HoAu3 (Pmmn) was studied in RPBE, where its cell volume per atom equals 20.6 Å³ per atom. In the lab, it shows a volume of 19.13 Å³/atom (diffraction).
Rb2CuCl4 (Cmce) was studied in r2SCAN meta-GGA, where its c33 equals 29.0 GPa, its c44 equals 13.7 GPa and its c66 equals 5.2 GPa.